First-principles data

Q: What does r2SCAN give for ordered CuIn0.5Ga0.5O2 (P-3m1)?
A: The lattice thermal conductivity along a at 300 K by the Boltzmann equation in r2SCAN is 9.98 W/(m K), the lattice thermal conductivity along b at 300 K by the Boltzmann equation in r2SCAN is 9.98 W/(m K), the lattice thermal conductivity along c at 300 K by the Boltzmann equation in r2SCAN is 21.87 W/(m K), the free path beyond which half of the heat is carried at 300 K by the Boltzmann equation in r2SCAN is 74.9 nm, the mean lattice thermal conductivity with one isotope of each element at 300 K by the Boltzmann equation in r2SCAN is 14.19 W/(m K) and the share of the heat-carrying phonons' scattering that is by four-phonon collisions at 300 K by the Boltzmann equation in r2SCAN is 9.1 %.

Q: What does r²SCAN+D4 give for ordered GeSe0.25S0.75 (P-1)?
A: The lattice thermal conductivity along a at 300 K by the Boltzmann equation in r2SCAN is 4.99 W/(m K), the lattice thermal conductivity along b at 300 K by the Boltzmann equation in r2SCAN is 4.95 W/(m K), the lattice thermal conductivity along c at 300 K by the Boltzmann equation in r2SCAN is 1.81 W/(m K), the share of the heat-carrying phonons' scattering that is by four-phonon collisions at 300 K by the Boltzmann equation in r2SCAN is 11.0 %, the free path beyond which half of the heat is carried at 300 K by the Boltzmann equation in r2SCAN is 30.3 nm and the mean lattice thermal conductivity with one isotope of each element at 300 K by the Boltzmann equation in r2SCAN is 4.13 W/(m K).

Task: estimate the r2SCAN result for Mn2TeO6 (P42/mnm) (remark: without scattering by spins).
Answer: lattice thermal conductivity along a at 300 K by the Boltzmann equation in r2SCAN 11.06 W/(m K), lattice thermal conductivity along b at 300 K by the Boltzmann equation in r2SCAN 11.06 W/(m K), lattice thermal conductivity along c at 300 K by the Boltzmann equation in r2SCAN 15.93 W/(m K), mean lattice thermal conductivity with one isotope of each element at 300 K by the Boltzmann equation in r2SCAN 12.87 W/(m K) and lattice thermal conductivity in its best direction at 300 K by the Boltzmann equation in r2SCAN 15.93 W/(m K)

Q: What does r2SCAN give for rhombohedral LaOF (R-3m)?
A: The lattice thermal conductivity along a at 300 K by the Boltzmann equation in r2SCAN is 8.15 W/(m K), the lattice thermal conductivity along b at 300 K by the Boltzmann equation in r2SCAN is 8.15 W/(m K), the lattice thermal conductivity along c at 300 K by the Boltzmann equation in r2SCAN is 4.98 W/(m K), the free path beyond which half of the heat is carried at 300 K by the Boltzmann equation in r2SCAN is 23.6 nm, the mean lattice thermal conductivity with one isotope of each element at 300 K by the Boltzmann equation in r2SCAN is 7.10 W/(m K) and the share of the heat-carrying phonons' scattering that is by four-phonon collisions at 300 K by the Boltzmann equation in r2SCAN is 4.0 %.

Task: estimate the r2SCAN result for Ca3GaN3 (P63/m).
Answer: lattice thermal conductivity along a at 300 K by the Boltzmann equation in r2SCAN 6.92 W/(m K), lattice thermal conductivity along b at 300 K by the Boltzmann equation in r2SCAN 6.92 W/(m K), lattice thermal conductivity along c at 300 K by the Boltzmann equation in r2SCAN 8.84 W/(m K), free path beyond which half of the heat is carried at 300 K by the Boltzmann equation in r2SCAN 50.7 nm, mean lattice thermal conductivity with one isotope of each element at 300 K by the Boltzmann equation in r2SCAN 7.65 W/(m K) and share of the heat-carrying phonons' scattering that is by four-phonon collisions at 300 K by the Boltzmann equation in r2SCAN 3.4 %

Q: What does r²SCAN+rVV10 give for HgZn2SeS2 (Cmc21)?
A: The lattice thermal conductivity along a at 300 K by the Boltzmann equation in r2SCAN is 1.67 W/(m K), the lattice thermal conductivity along b at 300 K by the Boltzmann equation in r2SCAN is 1.87 W/(m K), the lattice thermal conductivity along c at 300 K by the Boltzmann equation in r2SCAN is 2.49 W/(m K), the free path beyond which half of the heat is carried at 300 K by the Boltzmann equation in r2SCAN is 42.0 nm, the mean lattice thermal conductivity with one isotope of each element at 300 K by the Boltzmann equation in r2SCAN is 2.05 W/(m K) and the share of the heat-carrying phonons' scattering that is by four-phonon collisions at 300 K by the Boltzmann equation in r2SCAN is 23.3 %.

Task: estimate the r²SCAN+rVV10 result for Ga4GeSb2Te (I-42m).
Answer: lattice thermal conductivity along a at 300 K by the Boltzmann equation in r2SCAN 14.02 W/(m K), lattice thermal conductivity along b at 300 K by the Boltzmann equation in r2SCAN 14.02 W/(m K), lattice thermal conductivity along c at 300 K by the Boltzmann equation in r2SCAN 12.33 W/(m K), free path beyond which half of the heat is carried at 300 K by the Boltzmann equation in r2SCAN 120.6 nm, mean lattice thermal conductivity with one isotope of each element at 300 K by the Boltzmann equation in r2SCAN 13.75 W/(m K) and share of the heat-carrying phonons' scattering that is by four-phonon collisions at 300 K by the Boltzmann equation in r2SCAN 11.5 %

Task: estimate the r2SCAN result for FeZrSbO6 (P312) (remark: without scattering by spins).
Answer: lattice thermal conductivity along a at 300 K by the Boltzmann equation in r2SCAN 11.29 W/(m K), lattice thermal conductivity along b at 300 K by the Boltzmann equation in r2SCAN 11.29 W/(m K), lattice thermal conductivity along c at 300 K by the Boltzmann equation in r2SCAN 11.51 W/(m K), mean lattice thermal conductivity with one isotope of each element at 300 K by the Boltzmann equation in r2SCAN 11.44 W/(m K) and lattice thermal conductivity in its best direction at 300 K by the Boltzmann equation in r2SCAN 11.51 W/(m K)

Q: What does r2SCAN give for CdAlSbTe (R3m)?
A: The lattice thermal conductivity along a at 300 K by the Boltzmann equation in r2SCAN is 9.79 W/(m K), the lattice thermal conductivity along b at 300 K by the Boltzmann equation in r2SCAN is 9.79 W/(m K), the lattice thermal conductivity along c at 300 K by the Boltzmann equation in r2SCAN is 7.00 W/(m K), the free path beyond which half of the heat is carried at 300 K by the Boltzmann equation in r2SCAN is 60.9 nm, the mean lattice thermal conductivity with one isotope of each element at 300 K by the Boltzmann equation in r2SCAN is 9.04 W/(m K) and the share of the heat-carrying phonons' scattering that is by four-phonon collisions at 300 K by the Boltzmann equation in r2SCAN is 20.0 %.

Task: estimate the r2SCAN result for Cu2BeSnTe4 (I-4).
Answer: lattice thermal conductivity along a at 300 K by the Boltzmann equation in r2SCAN 8.71 W/(m K), lattice thermal conductivity along b at 300 K by the Boltzmann equation in r2SCAN 8.71 W/(m K), lattice thermal conductivity along c at 300 K by the Boltzmann equation in r2SCAN 7.74 W/(m K), free path beyond which half of the heat is carried at 300 K by the Boltzmann equation in r2SCAN 108.4 nm, mean lattice thermal conductivity with one isotope of each element at 300 K by the Boltzmann equation in r2SCAN 8.59 W/(m K) and share of the heat-carrying phonons' scattering that is by four-phonon collisions at 300 K by the Boltzmann equation in r2SCAN 13.4 %

Task: estimate the r2SCAN result for Na2MgSiO4 (Pc).
Answer: lattice thermal conductivity along a at 300 K by the Boltzmann equation in r2SCAN 5.70 W/(m K), lattice thermal conductivity along b at 300 K by the Boltzmann equation in r2SCAN 5.00 W/(m K), lattice thermal conductivity along c at 300 K by the Boltzmann equation in r2SCAN 6.66 W/(m K), free path beyond which half of the heat is carried at 300 K by the Boltzmann equation in r2SCAN 47.4 nm, mean lattice thermal conductivity with one isotope of each element at 300 K by the Boltzmann equation in r2SCAN 6.04 W/(m K) and share of the heat-carrying phonons' scattering that is by four-phonon collisions at 300 K by the Boltzmann equation in r2SCAN 9.8 %

Task: estimate the r2SCAN result for chalcopyrite CuGaTe2.
Answer: lattice thermal conductivity along a at 300 K by the Boltzmann equation in r2SCAN 11.86 W/(m K), lattice thermal conductivity along b at 300 K by the Boltzmann equation in r2SCAN 11.86 W/(m K), lattice thermal conductivity along c at 300 K by the Boltzmann equation in r2SCAN 11.88 W/(m K), free path beyond which half of the heat is carried at 300 K by the Boltzmann equation in r2SCAN 175.9 nm, mean lattice thermal conductivity with one isotope of each element at 300 K by the Boltzmann equation in r2SCAN 12.11 W/(m K) and share of the heat-carrying phonons' scattering that is by four-phonon collisions at 300 K by the Boltzmann equation in r2SCAN 14.9 %
In the lab, CuGaTe2 (I-42d) shows a thermal conductivity of 5.5 W/(m K) (polycrystal, 97% dense, 300 K, absolute steady-state method) and a thermal conductivity of 0.064 W/(cm K) (chalcopyrite).